Simulation summary

Q: What does r²SCAN give for RbAg2F5 (Cmmm)?
A: The density is 5.08 g cm⁻³, the energy relative to the most stable decomposition products is 23 meV/atom and the cohesive energy is 3.13 eV atom⁻¹.

Q: What does r2SCAN+rVV10 give for CsVS₂ (Immm)?
A: The volume per atom is 29.7 Å³ per atom.

Q: What does r²SCAN give for LuFeCo (P4₁22)?
A: The largest atomic magnetic moment is 2.66 μB, the spontaneous magnetization is 0.83 T, the magnitude of the spin polarisation P at the Fermi energy is 32 % and the energy of the lowest non-ferromagnetic order relative to the ferromagnetic state is 186 meV per magnetic atom.

Q: What does HSE06 give for Cs₂SnI₂Cl₄ (I4/mmm)?
A: The computed band gap E_g is 2.18 eV.

Task: estimate the GGA-PBE result for Nb₄CoP (P4/mcc).
Answer: density 8.12 g cm⁻³, energy relative to the most stable decomposition products 55 meV/atom, cohesive energy 6.54 eV atom⁻¹ and N(E_F) 0.90 per eV per atom
Experiment gives it a density of 8.2 g/cm³ (Nb4CoSi type, X-ray density, X-ray diffraction).

Task: estimate the r²SCAN result for UPt₂GaSi (P4/nmm).
Answer: volume per atom 18.0 Å³ per atom

Task: estimate the r²SCAN result for Sr₂RhAs (Cmcm).
Answer: density 5.98 g cm⁻³, energy relative to the most stable decomposition products 129 meV/atom, cohesive energy 3.79 eV atom⁻¹ and N(E_F) 0.22 per eV per atom

Task: estimate the r2SCAN+U result for NiCoF₆ (C2/c).
Answer: density 4.07 g cm⁻³ and energy relative to the most stable decomposition products 52 meV/atom

Task: estimate the r²SCAN result for Co4NiRu (P-6).
Answer: volume per atom 11.3 Å³ per atom

Q: What does r²SCAN give for BST50 (BaSrTi₂O₆) (Cm)?
A: The heat of formation is -3.43 eV atom⁻¹.

Q: What does r2SCAN+rVV10 give for RbNaTe (P6₃/mmc)?
A: The density is 3.61 g cm⁻³ and the cohesive energy is 2.65 eV atom⁻¹.

Q: What does r2SCAN+rVV10 give for RuOClF2 (P42/mnm)?
A: The density is 3.84 g cm⁻³ and the cohesive energy is 3.87 eV atom⁻¹.

Task: estimate the r²SCAN result for zinc silicate phase II.
Answer: volume per atom 11.3 Å³ per atom
When Zn2SiO4 (R-3) is measured, the volume is 12.42 Å³/atom (diffraction).

Task: estimate the spin-polarised G0W0 from HSE06 result for iron(II) oxide (FeO) (I4/mmm).
Answer: E(lowest unoccupied d) − E_CBM (G₀W₀/HSE06) 1.16 eV

Q: What does r2SCAN+U+rVV10 give for CaMnInO₄ (C2)?
A: The heat of formation is -2.39 eV atom⁻¹.

Q: What does r²SCAN give for LiOsMoO6 (P1)?
A: The magnetic moment is 0.00 μ_B/atom.

Task: estimate the evGW0 from PBE result for MgPtO₃ (R3̄).
Answer: minimum direct band gap (evGW0) 4.22 eV

Task: estimate the r2SCAN linear response result for RaReO3 (Pm-3m).
Answer: spin-wave bandwidth (linear response) 332 meV, Curie-Weiss temperature from linear response -1073 K and spin-wave speed c from linear-response exchange parameters 118.1 km/s

Task: estimate the r2SCAN+rVV10 result for gadolinium monochloride (GdCl) (P3̄m1).
Answer: computed band gap E_g 0.00 eV

Task: estimate the GW (G0W0 from r2SCAN) result for HfZr₂Se₄S₂ (P3̄m1) (start: r²SCAN).
Answer: computed band gap E_g 1.40 eV

Task: estimate the r²SCAN result for calcite-type cadmium carbonate.
Answer: heat of formation -1.51 eV atom⁻¹
Experimentally, CdCO3 (R-3c) has a formation enthalpy of -750.6 kJ/mol.

Q: What does GGA-PBE give for USbAs (P4/nmm)?
A: The magnetic moment is 0.00 μ_B/atom.

Q: What does r²SCAN give for Ba₂Zn₂GaGe (P6̄m2)?
A: The largest atomic magnetic moment is 0.05 μB, the spontaneous magnetization is 0.01 T, the magnitude of the spin polarisation P at the Fermi energy is 28 % and the energy of the lowest non-ferromagnetic order relative to the ferromagnetic state is 7 meV per magnetic atom.

Q: What does r²SCAN give for lanthanum nickel manganite (La₂NiMnO₆) (Fm3̄m)?
A: The volume per atom is 11.4 Å³ per atom.